Q: What does r²SCAN+U+rVV10 give for AgVCl5 (C2/c)?
A: The magnetization M is 0.14 μB per atom.

Task: estimate the r²SCAN result for Ba5La3Ga4O16 (P1).
Answer: magnetization M 0.03 μB per atom

Task: estimate the r²SCAN result for NiAl2Cr3S8 (R3m).
Answer: magnetization M 0.00 μB per atom

Task: estimate the r²SCAN+U result for Ca3Mo2Si3O12 (Ia-3d).
Answer: magnetization M 0.00 μB per atom

Task: estimate the r²SCAN result for CaScFe2Si2C (Cm).
Answer: magnetization M 0.02 μB per atom

Task: estimate the r²SCAN result for KZn3(CO3)4 (R32).
Answer: magnetization M 0.05 μB per atom

Q: What does r²SCAN give for KNiRhS3 (P2_1/m)?
A: The magnetization M is 0.00 μB per atom.

Q: What does r²SCAN give for Zr4Mn7Ge6 (Im-3m)?
A: The magnetization M is 0.80 μB per atom.

Q: What does r²SCAN+rVV10 give for Mg4MnTe5 (I-4)?
A: The magnetization M is 0.00 μB per atom.

Q: What does r²SCAN give for Ac3GaSi3 (Imm2)?
A: The magnetization M is 0.15 μB per atom.

Task: estimate the r²SCAN+rVV10 result for Pb2EuS3 (P-3m1).
Answer: magnetization M 1.17 μB per atom

Q: What does r²SCAN+U+rVV10 give for NaFe2I2Br6 (P-1)?
A: The magnetization M is 0.00 μB per atom.

Q: What does r²SCAN give for YSc5Ni2 (Cmcm)?
A: The magnetization M is 0.00 μB per atom.

Task: estimate the r²SCAN+rVV10 result for Tl2OsCl6 (I4/mmm).
Answer: magnetization M 0.00 μB per atom

Q: What does r²SCAN give for KHgPdF6 (C2)?
A: The magnetization M is 0.11 μB per atom.

Task: estimate the r²SCAN+U+rVV10 result for Rb2WBr4F2 (C2/m).
Answer: magnetization M 0.00 μB per atom

Q: What does r²SCAN give for Ti6WCo5 (Cmmm)?
A: The magnetization M is 0.26 μB per atom.

Q: What does r²SCAN give for RaGd2F8 (C2/m)?
A: The magnetization M is 1.27 μB per atom.

Task: estimate the r²SCAN result for Pa2NpO6 (P-3m1).
Answer: magnetization M 0.11 μB per atom

Task: estimate the r²SCAN+U result for MgHfV2O6 (P1).
Answer: magnetization M 0.00 μB per atom

Task: estimate the r²SCAN+U result for Ba2GdFeO6 (Fm-3m).
Answer: magnetization M 0.00 μB per atom

Task: estimate the r²SCAN result for Ti3Mn2 (P4/mmm).
Answer: magnetization M 0.29 μB per atom

Q: What does r²SCAN give for SrRu3O9 (P2_1/m)?
A: The magnetization M is 0.00 μB per atom.

Q: What does r²SCAN give for Fe2Al (C2/m)?
A: The magnetization M is 1.67 μB per atom.

Experiment gives EuPtGe3 (I4mm) a saturation moment per atom of 1.3 μB (BaNiSn3-type tetragonal, single crystal, in a saturating field, 1.85 K, magnetisation).
Task: estimate the r²SCAN result for EuPtGe3 (I4mm).
Answer: magnetization M 0.00 μB per atom

Q: What does r²SCAN+rVV10 give for TlNp2Br8 (P-1)?
A: The magnetization M is 0.64 μB per atom.

Task: estimate the r²SCAN result for TiCoIrIn (F-43m).
Answer: magnetization M 0.00 μB per atom

Q: What does r²SCAN+U give for PbV(PO4)2 (C2/m)?
A: The magnetization M is 0.00 μB per atom.

Task: estimate the r²SCAN result for Y3O (P6_322).
Answer: magnetization M 0.00 μB per atom

Task: estimate the r²SCAN result for Zr5Mn4Rh (P4/mmm).
Answer: magnetization M 0.00 μB per atom

Task: estimate the r²SCAN result for ScCo6Ga5 (Cmmm).
Answer: magnetization M 0.00 μB per atom

Q: What does r²SCAN+U+rVV10 give for (NH4)2CrF6 (P-3m1)?
A: The magnetization M is 0.12 μB per atom.